{"formula": "NbHf2N3", "sg": "Cmcm", "xc": "r2SCAN+rVV10", "theoretical band gap [eV]": 0.00}
{"formula": "TiCrO4", "sg": "Pmn21", "xc": "DFT-r2SCAN", "average DOS within approximately ±0.4 eV of the Fermi level [states/eV per atom]": 0.158, "spin polarisation near the Fermi level [%]": 100, "maximum site-projected spin moment [μB]": 1.755}
{"formula": "TiZrSi2", "sg": "Pmmm", "xc": "LAK", "average DOS within approximately ±0.2 eV of the Fermi level [states/eV per atom]": 0.441}
{"formula": "Al4N3P", "sg": "P3m1", "xc": "PET-OMat-S (machine-learned potential)", "E_f [eV/atom]": -1.03}
{"formula": "AgAuCu3Al5", "sg": "Cm", "case": "-1% biaxial strain in the (100) plane", "xc": "DFT-PBE", "distance from Al to its farthest first-shell neighbor [angstrom]": 3.189, "ε_zz (z normal to the (100) plane) [%]": 0.781}
{"formula": "Hg3ZnS4", "sg": "Cm", "xc": "rev-vdW-DF2", "theoretical band gap [eV]": 0.00}
{"formula": "Al7Pt4Ir", "sg": "P2/m", "xc": "DFT-PBE", "minimum distance from Pt to its nearest neighbors [angstrom]": 2.462, "distance from Pt to its farthest first-shell neighbor [angstrom]": 3.021}
{"formula": "Ta2VC3", "sg": "P-3m1", "case": "-0.8% uniaxial strain along [0001]", "xc": "DFT-PBE", "mean transverse normal strain [%]": 0.220}
{"formula": "NbRu2IrO8", "sg": "Imm2", "case": "at 2.5 GPa", "xc": "DFT-PBE", "theoretical band gap [eV]": 0.00}
{"formula": "Ge2Bi2SeTe4", "sg": "Cm", "xc": "DFT-PBEsol", "volume [Å^3/atom]": 30.5}
{"formula": "SrPbO3", "sg": "Imma", "xc": "PBE0@PBE", "theoretical band gap [eV]": 1.55, "lab value": "SrPbO3 (Pnma): band gap 1.76 eV (optical)"}
{"formula": "Pb3ZrTi2O9", "sg": "Pm", "xc": "DFT-PBEsol", "remark": "doubtful", "electron effective mass [m₀]": 1.00}
{"formula": "Al2Ga2B3As7", "sg": "I-4m2", "case": "under 2.5 GPa pressure", "xc": "DFT-PBEsol", "relative volume change [%]": -2.553}
{"formula": "hexagonal tantalum diboride", "xc": "DFT-r2SCAN", "E_f [eV/atom]": -0.67, "lab value": "formation enthalpy -188.7 kJ/mol, or -0.6519 eV/atom (298 K, fluorine bomb calorimetry)"}
{"formula": "Cu2OSe", "sg": "R-3m", "xc": "DFT-PBEsol", "ρ [g/cm3]": 7.508, "average nearest-neighbor distance [angstrom]": 2.238, "lattice parameter along the a axis [angstrom]": 3.196, "c-axis lattice parameter [angstrom]": 16.65, "Cu-site bond length averaged over the 6 nearest neighbours [angstrom]": 2.319}
{"formula": "Cu7MgO8", "sg": "Pm", "xc": "DFT-PBEsol", "remark": "doubtful", "E_f [eV/atom]": -0.74}
{"formula": "Al2GaInP4", "sg": "Cm", "xc": "HSE06@PBE", "theoretical band gap [eV]": 2.14}
{"formula": "B20 manganese silicide", "xc": "revPBE", "average DOS within approximately ±0.2 eV of the Fermi level [states/eV per atom]": 0.593, "spin polarisation near the Fermi level [%]": -56.50, "maximum site-projected spin moment [μB]": 1.012, "lab value": "ordered moment 0.4 μB (B20, for Mn, approximate, low-temperature helical phase)"}
{"formula": "stishovite (silicon(IV) oxide)", "sg": "P4_2/mnm", "xc": "rSCAN", "theoretical minimum direct energy gap [eV]": 6.028, "lab value": "optical gap 8.75 eV (single crystal, 290 K, optical absorption threshold)"}
{"formula": "zinc-blende copper monochloride", "case": "+1.5% biaxial strain in (110), no Poisson relaxation", "xc": "GFN1-xTB (tight binding)", "remark": "without LO-TO splitting", "highest optical phonon frequency at Γ [cm-1]": 210, "lab value": "unstrained CuCl (F-43m): highest zone-centre phonon 173 cm⁻¹ (single crystal, 80 K, Raman)"}
{"formula": "α-molybdenum(IV) telluride", "case": "ε_biax = -0.75% in the (0001) plane", "xc": "rev-vdW-DF2", "strain energy per atom [meV per atom]": 1.440, "average in-plane stress (σ_xx + σ_yy)/2 (tensile > 0) [GPa]": -1.155}
{"formula": "cubic cesium trichlorogermanate", "xc": "DFT-r2SCAN", "directionally averaged hole effective mass (harmonic mean) [m₀]": 0.090, "Hill-averaged shear modulus G_H [GPa]": 17.12, "isotropic Young's modulus in the Voigt–Reuss–Hill (VRH) scheme [GPa]": 43.35, "elastic stiffness constant C11 [GPa]": 64.08, "elastic stiffness constant C12 [GPa]": 14.32}
{"formula": "V7Ta3Ge6", "sg": "P-62m", "case": "ε_biax = +1.5% in the (10-10) plane", "xc": "DFT-PBE", "average DOS within approximately ±0.4 eV of the Fermi level [states/eV per atom]": 0.757, "strain energy per atom [meV per atom]": 7.678, "average in-plane stress (σ_xx + σ_yy)/2 (tensile > 0) [GPa]": 4.940}
{"formula": "GeSi3C4", "sg": "P3m1", "xc": "PET-OMat-S+D3(BJ) (machine-learned potential)", "volume [Å^3/atom]": 10.7}